First-principles data

The (11-20) surface plane of rhombohedral titanium aluminum carbide (Ti2AlC) (R3m) (film thickness 4.5 Å) was studied in GGA-PBEsol, where its vacuum work function equals 3.64 eV.
A slab cut parallel to the (001) plane of hafnium chromium phosphide (HfCrP) (thickness ≈ 8 Å, Nb substituted for the outermost Hf) was studied in DFT-LDA (remark: doubtful), where its vacuum work function equals 4.47 eV.
A (110) film of Zr2TiCu (about 11 Å thick, with Au for the outermost Cu) was studied in HSE, where its vacuum work function equals 4.11 eV.
The (100) surface plane of tetragonal ZrIrPtZn intermetallic (I-4m2) (film thickness 6.1 Å) was studied in GGA-PBEsol, where its vacuum work function equals 4.41 eV.
The (110) surface plane of tetragonal Ti5Pd intermetallic (P4/mmm) (film thickness 6.1 Å) was studied in GGA-PBEsol, where its vacuum work function equals 4.01 eV.
The (100) surface plane of orthorhombic V5Al intermetallic (Cmmm) (film thickness 8.6 Å) was studied in rev-vdW-DF2, where its vacuum work function equals 5.04 eV.
The (10-10) surface plane of hexagonal La3Rh2CuIn3 intermetallic (P-62m) (film thickness 19.5 Å) was studied in GGA-PBEsol, where its vacuum work function equals 2.76 eV.
The (010) surface plane of orthorhombic zirconium titanium tungsten nitride (ZrTi2WN2) (Amm2) (film thickness 3.5 Å) was studied in DFT-LDA, where its vacuum work function equals 3.24 eV.
The (110) surface plane of tetragonal Mg5HfAg4 intermetallic (P4/mmm) (film thickness 8.9 Å) was studied in r²SCAN, where its vacuum work function equals 3.91 eV.
Within GGA-PBEsol, the (0001) surface plane of hexagonal cobalt (Co) (P6/mmm) (film thickness 10.4 Å) is found to have a vacuum work function of 4.26 eV. Measurements on Co (hcp, P63/mmc) find a work function of 5.1 eV ((0001) face, 300 K, photoemission).
Within r²SCAN+rVV10, the (110) surface plane of cubic MnAu2Zn intermetallic (Fm-3m) (film thickness 8.9 Å) is found to have a vacuum work function of 4.64 eV.
The (110) surface plane of tetragonal CoNi4 intermetallic (I4/m) (film thickness 3.9 Å) was studied in HSE, where its vacuum work function equals 3.96 eV.
The (100) surface plane of orthorhombic yttrium copper telluride (Y2CuTe) (Cmcm) (film thickness 8.1 Å) was studied in GGA-PBEsol, where its vacuum work function equals 3.35 eV.
The (100) surface plane of tetragonal LaBi3 intermetallic (I4/mmm) (film thickness 11.8 Å) was studied in GGA-PBEsol, where its vacuum work function equals 3.81 eV.
The (100) surface plane of monoclinic Pt3Au2Cu4 intermetallic (C2/m) (film thickness 4.0 Å) was studied in GGA-PBEsol, where its vacuum work function equals 4.97 eV.
Within r²SCAN, the (001) surface plane of orthorhombic Zr6Zn5In intermetallic (Immm) (film thickness 6.5 Å) is found to have a vacuum work function of 3.86 eV.
Within r²SCAN+SOC, the (10-11) surface of TaZn3 (P63/mmc) (9.4 Å film) is found to have a vacuum work function of 4.39 eV.
A 2D sheet of rhombohedral indium bismuth telluride (InBi2Te4) (R-3m) (layer number N = 1) was studied in SCAN+rVV10, where its vacuum work function equals 4.76 eV.
Within MS-B86bl, the (110) surface plane of monoclinic Mg3PdZn intermetallic (C2/m) (film thickness 8.7 Å) is found to have a vacuum work function of 3.43 eV.
The (11-20) surface of RbMnVBr6 (P312) (13.3 Å film) was studied in GAM, where its vacuum work function equals 5.66 eV.
The (10-10) surface plane of hexagonal Hf2V3Fe intermetallic (P6_3/mmc) (film thickness 8.9 Å) was studied in HSEsol, where its vacuum work function equals 3.49 eV.
Within GGA-PBEsol, the (001) surface plane of monoclinic Mg2Pd4Sn3 intermetallic (C2/m) (film thickness 9.1 Å) is found to have a vacuum work function of 4.68 eV.
Within r²SCAN, the (11-20) surface plane of rhombohedral Co6Pd intermetallic (R-3m) (film thickness 5.0 Å) is found to have a vacuum work function of 4.49 eV.
A 2D sheet of tetragonal Bi2Cu2O2SSe (P4mm) (layer number N = 1) was studied in PBEsol+D3(BJ) (remark: doubtful), where its vacuum work function equals 5.75 eV.
The (110) surface plane of tetragonal Nb2VAu intermetallic (P4/mmm) (film thickness 11.4 Å) was studied in r²SCAN, where its vacuum work function equals 4.41 eV.
The (001) surface plane of monoclinic Nb2WMo6 intermetallic (C2/m) (film thickness 9.8 Å) was studied in r²SCAN+SOC, where its vacuum work function equals 3.65 eV.
Within r²SCAN+D3(BJ), the (10-10) surface plane of hexagonal hafnium nitride (HfN) (P6_3/mmc) (film thickness 5.4 Å) is found to have a vacuum work function of 3.98 eV. Experiment gives HfN (Fm-3m) a work function of 3.7 eV.
The (11-20) surface plane of hexagonal samarium palladium phosphide (SmPdP) (P6_3/mmc) (film thickness 8.3 Å) was studied in GGA-PBEsol, where its vacuum work function equals 3.91 eV.
Within r²SCAN, the (001) surface of RhCu (I41/amd) (11.1 Å film) is found to have a vacuum work function of 4.97 eV.
The (100) surface plane of tetragonal SrAu2Sn2 intermetallic (P4/nmm) (film thickness 9.3 Å) was studied in r²SCAN, where its vacuum work function equals 3.92 eV.
Within r²SCAN, the (001) surface plane of orthorhombic Ti5Co6Cu intermetallic (Immm) (film thickness 12.1 Å) is found to have a vacuum work function of 4.51 eV.
Within r²SCAN+SOC, the (101) tetragonal CuGeSiTi surface (P4/nmm) (film thickness 10.0 Å) is found to have a vacuum work function of 5.07 eV.